{"formula": "SnWO5", "sg": "Cc", "xc": "AM05", "one-third of the trace of the high-frequency dielectric tensor": 5.737, "long-wavelength refractive index n_∞ averaged over polarisation directions": 2.395}
{"formula": "AlGaSb2", "sg": "P-4m2, No. 115", "xc": "PBE+D3", "m_h* (harmonic average over directions) [m_0]": 0.084}
{"formula": "TiSnBa2O6", "sg": "Fm-3m, No. 225", "case": "-3% uniaxial strain along [110]", "xc": "PET-MAD-S 1.6 (machine-learned potential)", "elastic strain energy [meV atom⁻¹]": 10.76, "longitudinal stress in uniaxial tension (+) or compression (−) [GPa]": -8.669}
{"formula": "WNbS3Se", "sg": "P3m1, No. 156", "case": "+1% uniaxial strain along [11-20]", "xc": "GFN1-xTB (tight binding)", "volume [A^3/atom]": 17.2}
{"formula": "RuAl2", "sg": "P-3m1, No. 164", "case": "on the lattice of Al2Cu", "xc": "DFT (PBEsol)", "remark": "without LO-TO splitting", "highest phonon wavenumber at q = 0 (without LO–TO splitting) [cm^-1]": 371}
{"formula": "In2Li3", "sg": "R-3m, No. 166", "xc": "PET-MAD-S 1.6 (machine-learned potential)", "volume [A^3/atom]": 18.9, "experimental value": "volume 19.18 Å³/atom (diffraction)"}
{"formula": "B1 lithium chloride", "xc": "PET-OMAD-S (machine-learned potential)", "remark": "doubtful: it includes the strain energy of another functional's geometry", "relative energy vs. the I4/mmm polymorph [meV atom⁻¹]": -58.75}
{"formula": "Ti4CN3", "sg": "C2/m, No. 12", "case": "-1.2% biaxial strain in the (001) plane", "xc": "DFT (PBEsol)", "cell length a [Å]": 9.800, "cell parameter along the b axis [Å]": 2.951, "c [Å]": 5.208, "crystal density [g/cm^3]": 5.496, "nearest-neighbor distance averaged over all atoms [Å]": 2.089, "shortest N nearest-neighbour distance [Å]": 2.087}